DFT results

crystal; space group; system; lab value; theory; volume [Å³ per atom]
cubic Laves phase TiCo2; -; (110) in-plane biaxial strain of +1%; unstrained TiCo2 (Fd-3m): volume 12.55 Å³/atom (diffraction); PET-MAD-S 1.6 (machine-learned potential); 12
chalcopyrite CuBSe2; I-42d; -3% uniaxial strain along [110]; -; PET-MAD-S 1.6 (machine-learned potential); 17
Ta3RuCd2; P4/mmm; -; -; vdW-DF; 19
Pd4AuSn; C2/m; +0.75% axial strain in the [001] direction; -; r2SCAN; 16
Ga2In2As3Sb; Fmm2; -; -; HSE06; 27
CsMgBeCl5; P1; -; -; r2SCAN; 29
Ba3Zr2SnO9; P-3m1; -; -; PBEsol; 14
Zn2Si; Fm-3m; -; -; OFR2; 16
ordered Si0.5Sn0.375Ge0.125; P1; -; -; r2SCAN; 25
Ca3LaAl8; P3m1; -; -; MACE-MPA-0 (machine-learned potential); 22
TaPdRhAl; I4/mmm; -; -; PET-OMAD-S (machine-learned potential); 15
hexagonal TaSi2; -; -; volume 14.47 Å³/atom (diffraction); PBEsol; 14
YZn5; P6/mmm; -; volume 17.00 Å³/atom (diffraction); PBEsol; 16
CoGe2; Fm-3m; -; -; PBEsol; 15
InAl3AsBi3; Amm2; -; -; r2SCAN; 31
NiCuGe; Amm2; -; -; PBEsol; 14
B2NP; Pmn21; -2.25% axial strain in the [010] direction; -; GFN1-xTB (tight binding); 9
CdHg3STe3; Amm2; -; -; PBEsol; 32
GeS2; P63/mmc; -; GeS2 (I-42d): volume 22.88 Å³/atom (diffraction); rev-vdW-DF2; 19
V6WSi; Pm-3; -; -; PBEsol; 13
SrCaCoAl; Cm; -; -; r2SCAN; 30
ScTiPd4Al2; P4/mmm; -; -; MACE-MPA-0 (machine-learned potential); 16
ordered Sr0.5Ca0.5O; P4/mmm; at a pressure of 8 GPa; -; PET-OMAD-S (machine-learned potential); 14
Zr2AuAg; Cmmm; -; -; HSE03; 20
Ti2C; P-3m1; -; -; SevenNet-l3i5 (machine-learned potential); 13
AgAlO2; I-42d; -; AgAlO2 (P63/mmc): volume 11.09 Å³/atom (diffraction); HSE06; 13
Ca2CdZnSe4; R3m; -; -; PET-MAD-S 1.6 (machine-learned potential); 30
Ca2BN2Br; R-3m; -; -; MS-B86bl; 19
RbNbSe3; Cmc21; (001) in-plane biaxial strain of +2%; -; PBEsol; 28
ScRhGe; P-62m; -; -; SevenNet-0 (machine-learned potential); 17
CaMg2NSb; P4/mmm; -; -; N12-SX; 18
V3Mo2; R-3m; -2.25% uniaxial strain along [0001]; -; LDA; 13